Simulation summary

Task: estimate the DFT (r2SCAN) result for InNi₂Ti in Fm3̄m, no. 225.
Answer: volume 14 Å³/atom

Task: estimate the SevenNet-l3i5 (machine-learned potential) result for HfN₆Ta₅ in P3̄1m, no. 162.
Answer: volume 11 Å³/atom

Q: What does DFT (PBEsol) give for InLa₂Ru₆Si₃ in Pmm2, no. 25?
A: The volume is 17 Å³/atom.

Q: What does SevenNet-l3i5 (machine-learned potential) give for pyrochlore Cd₂O₇Ta₂ (+1.5% biaxial strain parallel to (110))?
A: The volume is 13 Å³/atom.
Experimentally, unstrained Cd2O7Ta2 (Fd-3m) has a volume of 12.71 Å³/atom (diffraction).

Q: What does PBE+U give for F₅KMn₂ in Imma, no. 74?
A: The volume is 17 Å³/atom.

Task: estimate the PET-OMat-S+D3(BJ) (machine-learned potential) result for Ga₄STe₃ in P3m1, no. 156 (-3% biaxial strain parallel to (0001)).
Answer: volume 27 Å³/atom

Task: estimate the rigid-ion Morse (force field) result for GeMg₄O₈Si in P3m1, no. 156 (+2.25% biaxial strain parallel to (101̄0)).
Answer: volume 11 Å³/atom

Task: estimate the MACE-MPA-0 (machine-learned potential) result for NbO₄Zr in P4̄m2, no. 115 (-1.5% biaxial strain parallel to (110)).
Answer: volume 11 Å³/atom

Task: estimate the DFT (PBEsol) result for CSZr₂ MAX phase.
Answer: volume 15 Å³/atom
As measured, it has a volume of 15.12 Å³/atom (diffraction).

Q: What does MACE-MPA-0 (machine-learned potential) give for BiO₆Sr₂Ta in P4/mmm, no. 123?
A: The volume is 16 Å³/atom.

Q: What does DFT (PBE) give for Au₂Hf in I4/mmm, no. 139?
A: The volume is 19 Å³/atom.

Task: estimate the DFT (PBE) result for TmSc2CoGe3 in C2/m.
Answer: volume 18 Å³/atom

Q: What does DFT (PBE) give for Ti4Ta2CN in P-3m1?
A: The volume is 14 Å³/atom.

Q: What does DFT (LDA) give for A15 IrNb₃?
A: The volume is 16 Å³/atom.
In the lab, it shows a volume of 16.89 Å³/atom (diffraction).

Q: What does PET-OMAD-S (machine-learned potential) give for Cd2SSe in P3m1 (+1.5% uniaxial strain along [0001])?
A: The volume is 27 Å³/atom.

Q: What does DFT (PBEsol) give for O₆Pb₂SnZr in Pmm2, no. 25?
A: The volume is 14 Å³/atom.

Task: estimate the PBE+D4 result for Cl₂I₂LiSb in P3m1, no. 156 (at a pressure of 3 GPa).
Answer: volume 25 Å³/atom

Q: What does DFT (PBEsol) give for AsCu₆SbSe₈ in Amm2, no. 38?
A: The volume is 22 Å³/atom.

Q: What does PBE+D3(BJ) give for WMoS3Se in Cm (-1% biaxial strain in the (100) plane)?
A: The volume is 18 Å³/atom.

Q: What does DFT (r2SCAN) give for S₄SnTi in Cmmm, no. 65?
A: The volume is 21 Å³/atom.

Q: What does optB88-vdW give for SiSn in R-3m?
A: The volume is 28 Å³/atom.

Q: What does DFT (r2SCAN) give for O₅SnW in Cc, no. 9 (-3% uniaxial deformation along [010])?
A: The volume is 12 Å³/atom.

Task: estimate the PET-OMAD-S (machine-learned potential) result for AlBi₂HfTl in P4̄m2, no. 115.
Answer: volume 31 Å³/atom

Q: What does DFT (PBE) give for NbO₅Ta in Cm, no. 8 (-2.25% biaxial strain parallel to (001))?
A: The volume is 18 Å³/atom.

Q: What does PET-MAD-S 1.6 (machine-learned potential) give for Ge₃Si₇Sn₂ in Cm, no. 8 (+1.5% uniaxial deformation along [001])?
A: The volume is 23 Å³/atom.

Task: estimate the EAM (force field) result for Au3Cu in Pm-3m (+2% uniaxial strain along [001]).
Answer: volume 16 Å³/atom
As measured, unstrained Au3Cu (Pm-3m) has a volume of 15.58 Å³/atom (diffraction).

Task: estimate the DFT (PBEsol) result for CdO₄Zn₃ in R3m, no. 160.
Answer: volume 13 Å³/atom

Task: estimate the DFT (PBE) result for PbSi4C5 in R3m (-1% uniaxial strain along [0001]).
Answer: volume 12 Å³/atom

Q: What does SevenNet-0 (machine-learned potential) give for AuCu5Br6 in P3m1?
A: The volume is 24 Å³/atom.

Task: estimate the DFT (PBEsol) result for Sr2HfSnO6 in Fm-3m.
Answer: volume 14 Å³/atom

Q: What does DFT (PBEsol) give for Ni₂SeTe in P4̄m2, no. 115?
A: The volume is 20 Å³/atom.

Q: What does DFT (PBE) give for Al₂AsSb in P4̄m2, no. 115 (remark: doubtful)?
A: The volume is 27 Å³/atom.